Formula  Space group  Theory  Cell volume per atom [Å^3/atom]  observed
HfTaC2  P4/nmm  DFT-PBE  11.9  -
K  Im-3m  DFT-PBEsol  71.0  volume = 75.62 Å³/atom (diffraction)